Calculated properties

r²SCAN-L gives tetragonal copper silicide Cu4Si [I4/m, #87] a DOS near EF (about ±0.2 eV) of 0.264 states/eV per atom. GGA-PBEsol predicts that triclinic La5Lu3Si8O28 [P1, #1] (remark: doubtful: two programs disagree under PBEsol) has an electron effective mass of 0.86 m0. rev-vdW-DF2 predicts that a sheet of TlCdFBr2 [P21/m] (2 layers) has a cleaving energy of 0.2 J/m2. r²SCAN+SOC predicts that a (001)-oriented tetragonal intermetallic ScZrBi surface [P4/nmm, #129] (7.9 Å slab) has a DOS near EF (about ±0.2 eV) of 0.754 states/eV per atom. r²SCAN predicts that a (11-20)-oriented rhombohedral intermetallic FeCu2Al4 surface [R-3m, #166] (10.2 Å slab) (remark: doubtful: the reference from which the result counts may be unsound) has a specific surface energy of 1.4 J/m2. HSE gives RbAgS3 [C2/c] a ΔEf of -0.5 eV per atom. In the lab, Cd0.2Zn0.8S (alloy, F-43m) shows a band gap of 3.25 eV (film, 190 nm, optical absorption). HISS gives a (010)-oriented orthorhombic ordered Cd0.2Zn0.8S surface [Imm2, #44] (9.6 Å slab) a calculated min. direct gap of 3.668 eV. r²SCAN gives a (010)-oriented monoclinic ordered InP0.8Sb0.2 surface [Cm, #8] (4.2 Å slab) a conduction band minimum below the vacuum level of 3.5 eV. GGA-PBEsol predicts that Hf3Ti5C2N4 [P1] has a cell volume per atom of 12 Å^3/atom. r²SCAN+SOC gives the (10-10) surface of In2AlPAs2 [P-3m1] (10.0 Å film) a DOS near EF (about ±0.2 eV) of 0.267 states/eV per atom. GGA-PBEsol gives a (10-10)-oriented hexagonal francium tin arsenide FrSnAs surface [P63mc, #186] (7.3 Å slab) a conduction band minimum below the vacuum level of 2.6 eV. LDA predicts that a (110)-oriented monoclinic intermetallic MnCoPt2Ni2 surface [P2/m, #10] (13.7 Å slab) (remark: doubtful: it includes the strain energy of another functional's geometry) has a specific surface energy of 2.8 J/m2. GAM predicts that a neutral nitrogen-site vacancy in tetragonal HfZrCN [I-4m2, #119] (supercell size: 32 atoms, reference: pure elements) (remark: doubtful: it includes the strain energy of another functional's geometry) has an E_form of 2.1 eV. PBEsol+DMFT predicts that a neutral indium-site vacancy in hexagonal intermetallic Y6FeIn2 [P-62m, #189] (27 atoms per supercell) has a largest local d moment surviving at long times in the paramagnet of 0.260 Bohr magnetons and a largest instantaneous d-shell magnetic moment of 1.804 Bohr magnetons. BEEF-vdW gives tin at the copper position (site 3 of 3) in η2-AlCu [C2/m, #12] (site fraction 1/15) (remark: doubtful: it includes the strain energy of another functional's geometry) a ΔE_sub of 2.5 eV. HSE12s gives a (010)-oriented orthorhombic intermetallic Sr2CaAu surface [Pnma, #62] (15.5 Å slab) (remark: doubtful: it includes the strain energy of another functional's geometry) a specific surface energy of 0.4 J/m2. HSE12s gives a (100)-oriented tetragonal Ba2YO3F surface [P4/nmm, #129] (10.8 Å slab) a conduction band minimum below the vacuum level of 1.0 eV. r²SCAN predicts that a (10-11)-oriented rhombohedral intermetallic Rh3Sn4 surface [R-3m, #166] (10.5 Å slab) has a mean distance to the closest neighbouring atom of 2.641 Å, a film thickness t from the outermost nuclear positions of 8.913 Å and a minimum interatomic distance of 2.600 Å. GW (G0W0@PBEsol) gives Al2Ga6TeS5Se2 [Cm] a calculated VBM–CBM gap of 1.8 eV. LDA gives aluminum at the germanium position in a sheet of GeSe (doped with 3.7% aluminum) (remark: doubtful) a conduction band minimum below the vacuum level of 3.9 eV. r²SCAN+rVV10 gives trigonal TaMoSe2Te2 [P3m1, #156] (remark: doubtful) a maximum local spin moment of 0.530 Bohr magnetons. GGA-PBEsol gives selenium at the sulfur position in trigonal titanium silver sulfide Ti3AgS6 [P-31c, #163] (site fraction 1/24) a ΔE_sub of 0.4 eV. r²SCAN gives monoclinic Li2Cu2In8AsP3S8 [Pm, #6] a mean As–neighbor distance (4 nearest neighbors) of 2.586 Å and a mean P–neighbor distance (4 nearest neighbors) of 2.533 Å. GAM gives a (100)-oriented tetragonal ErPdAsP surface [P4/nmm, #129] (3.9 Å slab) a magnetization M of 0.6 Bohr magnetons per atom.